DFT results

ZrSe<sub>2</sub> (zirconium(IV) selenide), atomically thin sheet, fixed SnSe<sub>2</sub> cell / HSEsol / calculated bandgap 1.25 eV
ZnSiO3 [Cm] / PBE / calculated bandgap 0.79 eV
Cs<sub>2</sub>PbHgBr<sub>6</sub> [P4/mmm], pressurized to 6 GPa / PBE / calculated bandgap 0.00 eV
wurtzite boron nitride, biaxial ε<sub>∥</sub> = +1.6%, (10-10) plane / HSE06@PBE / calculated bandgap 6.53 eV [experimental value: unstrained BN (phase not stated): band gap 6.4 eV (300 K, indirect)]
PtNi<sub>3</sub>Ge<sub>4</sub> [Cmmm] / WC / calculated bandgap 0.00 eV
chalcopyrite magnesium silicon arsenide / GLLB-SC / calculated bandgap 2.23 eV [experimental value: band gap 1.83 eV]
LuAlO<sub>3</sub> (lutetium orthoaluminate) [P6<sub>3</sub>/mmc] / HSE06@PBE / calculated bandgap 5.36 eV
K2TaNbS6 [R3m], at 4 GPa / HSE06 / calculated bandgap 0.82 eV
LiCuF<sub>2</sub> [P4/mmm] / optB88-vdW (remark: doubtful: it relaxed to a cell whose proportions differ from the given one's by over 8%) / calculated bandgap 0.00 eV
Ta3NbO10 [Pm] / PBE0@PBE / calculated bandgap 4.44 eV
TaVO5 [Pnma], -2.4% biaxial strain in the (001) plane / HSE06 / calculated bandgap 3.51 eV
Ga (elemental gallium) [Cmce], biaxial ε<sub>∥</sub> = -1.2%, (001) plane / RPBE+D3 / calculated bandgap 0.00 eV [experimental value: unstrained Ga (Cmce): band gap 0 eV (a metal, no gap)]
AgCrS<sub>2</sub> (silver chromium disulfide) [C2/m], biaxial ε<sub>∥</sub> = +1.2%, (001) plane / AM05 / calculated bandgap 0.31 eV
Cd<sub>3</sub>MgSe<sub>4</sub> [P-43m] / optB86b-vdW / calculated bandgap 0.96 eV
CdCuO2 [P4/nmm] / r²SCAN+rVV10 / calculated bandgap 0.00 eV
InGaS2, sheet / PBE / calculated bandgap 1.79 eV
Ga<sub>3</sub>AlN<sub>4</sub> [Pm], biaxial ε<sub>∥</sub> = -1.5%, (001) plane / GW (G0W0 from PBE) / calculated bandgap 3.82 eV [experimental value: Al0.25Ga0.75N (alloy, amorphous): optical gap 4.1 eV (film, from transmission cutoff near 300 nm, UV-visible transmission)]
Ga<sub>2</sub>SeS [R3m] / PBE+D3(BJ) / calculated bandgap 1.14 eV
In<sub>2</sub>ScAlN<sub>4</sub> [I-42m] / PBE / calculated bandgap 1.57 eV
MgZnO<sub>2</sub> [Pmc2<sub>1</sub>], under uniaxial strain of +1.6% in the [100] direction / LDA / calculated bandgap 2.04 eV [experimental value: MgZnO2 (alloy, P63mc): band gap 4.5 eV (film)]
HfTa3Al2C2 [P3m1] / LDA / calculated bandgap 0.00 eV
Ge3Si3N8 [C2] / PBE / calculated bandgap 2.74 eV
beta-GaAlO3 [C2/m] / GLLB-SC / calculated bandgap 5.55 eV [experimental value: GaAlO3 (alloy, R-3c): band gap 6.45 eV (film, XPS energy-loss onset)]
MgSnV<sub>2</sub>O<sub>8</sub> [Amm2] / PBE / calculated bandgap 0.85 eV